Simulation summary

| compound | symmetry | case | method | remark | result | expt. |
|---|---|---|---|---|---|---|
| Pt-Pd-Ni compound Pt4PdNi | Cmmm | - | EAM (force field) | - | lowest optical phonon at the zone centre (negative if imaginary) -46.95 cm⁻¹ | - |
| yttrium iron nickel germanide Y2FeNiGe4 | Amm2 | - | SevenNet-0 (machine-learned potential) | - | volume 18.1 Å³/atom | - |
| Ga3AsSb2 | Cm | - | BEEF-vdW | - | calculated band gap 0.00 eV | - |
| La-Zr-Sn compound La2ZrSn2 | Immm | - | HSE06 | - | elastic Debye temperature 262.0 K | - |
| palladium platinum antimonide PdPt2Sb2 | R-3m | under uniaxial strain of -1% in the [11-20] direction | PBEsol+DMFT | - | largest lasting moment of a d shell in the paramagnet 0.021 μB; largest instantaneous moment of a d shell 0.710 μB; mass enhancement of the quasiparticles 1.007 | - |
| silica | P6_322 | under uniaxial strain of -0.8% in the [0001] direction | non-SCC DFTB (tight binding) | - | volume 14.7 Å³/atom | unstrained SiO2 (P3121): volume = 12.62 Å³/atom (diffraction) |
| strontium magnesium germanide SrMg4Ge3 | P4/mmm | - | MACE-MPA-0 (machine-learned potential) | - | lowest optical phonon at the zone centre (negative if imaginary) 62.52 cm⁻¹ | - |
| AgCu8 | P-31m | - | PET-OMat-S (machine-learned potential) | without LO-TO splitting | top optical phonon 222 cm-1 | - |